Computed values

Q: What does HSE06 give for a tellurium-for-selenium substitution (TeSe) in 2H-zinc selenide (1 out of 18)?
A: The lattice constant a is 4.044 Å, the lattice constant c is 6.634 Å, the mean distance from the doped site to its 4 nearest neighbours is 2.609 Å and the change in volume per atom is 1.318 %.

Q: What does r²SCAN+D3(BJ) give for a scandium-for-hafnium substitution (ScHf) in HfZrSSe₃ in P3̄m1 (1 out of 8)?
A: The lattice constant a is 3.739 Å, the lattice constant c is 24.26 Å, the mean distance from the doped site to its 6 nearest neighbours is 2.638 Å and the change in volume per atom is -0.817 %.

Q: What does GGA-PBEsol give for USiSe in I4/mmm?
A: The lattice constant a is 3.851 Å and the lattice constant c is 15.87 Å.

Q: What does r²SCAN give for a molybdenum-for-vanadium substitution (Mo_V) in TiV₂Co₉ in P4/mmm (1 out of 8)?
A: The lattice constant a is 3.503 Å, the lattice constant c is 10.51 Å, the mean distance from the doped site to its 12 nearest neighbours is 2.485 Å and the change in volume per atom is 0.566 %.

Q: What does r²SCAN give for HfGeS in P4/nmm?
A: The lattice constant a is 3.617 Å and the lattice constant c is 7.966 Å.
As measured, it has a = 3.61, c = 7.94 Å (diffraction).

Q: What does r²SCAN give for Zr₄N in Cmce?
A: The lattice constant a is 6.466 Å, the lattice constant b is 11.49 Å, the lattice constant c is 5.257 Å, the density is 6.444 g/cm³, the mean distance to the nearest neighbour is 2.252 Å and the shortest distance between two atoms is 2.244 Å.

Task: estimate the r²SCAN result for a zirconium-for-indium substitution (ZrIn) in 3R-copper indium oxide (1 out of 7).
Answer: lattice constant a 3.333 Å, lattice constant c 17.42 Å, mean distance from the doped site to its 6 nearest neighbours 2.128 Å and change in volume per atom 1.575 %

Task: estimate the r²SCAN result for a phosphorus-for-carbon substitution (PC) (site 1 of 3) in HfZrCN in P3m1 (with 8.33% phosphorus).
Answer: lattice constant a 3.288 Å, lattice constant c 16.09 Å, mean distance from the doped site to its 6 nearest neighbours 2.445 Å and change in volume per atom 1.696 %

Q: What does r²SCAN+D3(BJ) give for HfSn₄Se₁₀ in C2/m?
A: The lattice constant a is 14.08 Å, the lattice constant b is 3.806 Å and the lattice constant c is 14.71 Å.

Q: What does r²SCAN give for YRe4Si2 in P42/mnm?
A: The lattice constant a is 7.357 Å, the lattice constant c is 4.128 Å, the density is 13.23 g/cm³, the mean distance to the nearest neighbour is 2.518 Å and the shortest distance between two atoms is 2.438 Å.

Task: estimate the r²SCAN result for TiAgIn in C2/m.
Answer: lattice constant a 15.23 Å, lattice constant b 2.979 Å, lattice constant c 5.218 Å, density 7.987 g/cm³, mean distance to the nearest neighbour 2.847 Å and β of the conventional cell 108.2 °

Q: What does r²SCAN give for Cd substituting for Au in Au4Cu4Ge in I4/mmm (1 in 12)?
A: The lattice constant a is 8.622 Å, the lattice constant c is 3.644 Å, the mean distance from the doped site to its 12 nearest neighbours is 2.864 Å and the change in volume per atom is 0.506 %.